Calculations on face-centered cubic scandium with PBEsol yield an average volume per atom of 24 Å³ per atom. Experiment gives it a volume of 23.41 Å³/atom (diffraction). With LDA, we obtain for fluorite-type lutetium dihydride (space group Fm-3m) ((110)-plane biaxial strain: +0.75%) an average volume per atom of 10 Å³ per atom. When unstrained LuH2 (Fm-3m) is measured, the volume is 10.62 Å³/atom (diffraction). Calculations on copper dialuminide (CuAl2) (space group I4/mmm) with r2SCAN+rVV10 yield an average volume per atom of 14 Å³ per atom. In experiments on CuAl2 (I4/mcm), the volume is 14.96 Å³/atom (diffraction). Calculations on SiC (space group P-6m2) with LDA yield an average volume per atom of 9 Å³ per atom. As measured, SiC (R3m) has a volume of 10.36 Å³/atom (diffraction).